Simulation summary

compound	symmetry	case	method	remark	result	expt.
PtAu2Fe4	Cmmm	-	MS-B86bl	-	density of states within about 0.2 eV of the Fermi level 0.672 states/eV per atom; spin polarisation near the Fermi level -57.46 %; largest spin moment on one atom 2.795 μB	-
TiCo$_{2}$NiSi$_{5}$	P3m1	-0.8% [11$\bar{2}$0] uniaxial strain	DFT-r2SCAN	-	reflectance at 589 nm 39.67 %; refractive index at 589 nm 3.624; extinction coefficient at 589 nm 1.626; refractive index at 193 nm 1.923; extinction coefficient at 193 nm 2.777	-
Pt3Pd2In	Fddd	-3% biaxial strain in the (001) plane	DFT-PBEsol	-	density of states within about 0.4 eV of the Fermi level 0.827 states/eV per atom; mean in-plane stress, positive in tension -8.034 GPa	-
YSc$_{4}$Mn$_{5}$	P4/mmm	-	DFT-PBEsol	-	density 5.319 g/cm³; mean distance to the nearest neighbour 2.778 Å; lattice constant a 3.214 Å; lattice constant c 16.43 Å; mean distance from the Sc site to its first shell of neighbours 2.874 Å	-
ordered InP$_{0.5}$As$_{0.5}$	Pm	(001) biaxial strain, ε$_{∥}$ = +2.4%, ε$_{⊥}$ = 0	DFT-r2SCAN	-	mean distance to the nearest neighbour 2.611 Å; shortest distance from P to its first shell of neighbours 2.586 Å; longest distance from P to its first shell of neighbours 2.623 Å	-
C2H6Cl5SeTa	Cmc21	+1.12% shear strain between [001] and [100]	rVV10	doubtful: the cell may not be fully relaxed	mean electron mass 4.34 electron masses	-
BeCd$_{6}$Se$_{7}$	R3	-	DFT-PBEsol	-	volume 26.0 Å³ per atom	-
Ga$_{3}$B$_{3}$As$_{4}$Sb$_{2}$	P3m1	-	DFT-PBEsol	doubtful: the gap is so narrow that the bands may be crossed or inverted	calculated smallest direct gap 0.075 eV	-
rhombohedral Al$_{4}$C$_{3}$	-	shear strain of +1.12% between the [0001] and [11$\bar{2}$0] directions	DFT-PBEsol	-	hole mass (harmonic mean over directions) 0.726 m_e; energy relative to the unstrained cell 0.473 meV/atom; shear stress 1.179 GPa	-
CBr$_{4}$N$_{2}$S$_{3}$	Pna2$_{1}$	under an applied pressure of 3 GPa	PET-OMAD-S+D3(BJ) (machine-learned potential)	-	volume 18.9 Å³ per atom	-
scheelite-type CaSeO$_{4}$	-	-	GW (G0W0@PBE)	-	calculated smallest direct gap 6.209 eV	-
ordered HgSe$_{0.125}$Te$_{0.875}$	Pmm2	-2.4% (001) biaxial strain	DFT-r2SCAN	-	longest distance from Te to its first shell of neighbours 2.851 Å; strain normal to the (001) plane 3.336 %	-
IrO$_{2}$	P4$_{2}$/mnm	-	PET-OMat-S (machine-learned potential)	-	volume 11.0 Å³ per atom	volume = 10.68 Å³/atom (diffraction)
Ca$_{2}$MgNi$_{4}$Al$_{3}$	P$\bar{4}$m2	+1.6% strain along the [001] axis, no transverse cell relaxation	DFT-r2SCAN	-	mean distance to the nearest neighbour 2.568 Å; shortest distance from Ni to its first shell of neighbours 2.383 Å; longest distance from Ni to its first shell of neighbours 2.519 Å	-
Ta2Mo5Co	Pmmm	-	DFT-HSE06	-	calculated band gap 0.00 eV	-
ordered Cd$_{0.6}$Zn$_{0.4}$Te	Cm	+0.8% (100) biaxial strain	DFT-HSE06	doubtful: the k-mesh, or the interpolation on it, may be too coarse	calculated smallest direct gap 1.659 eV	Cd0.6Zn0.4Te (alloy, F-43m): band gap = 1.84 eV (film, 4.5 K, exciton photoluminescence plus binding energy)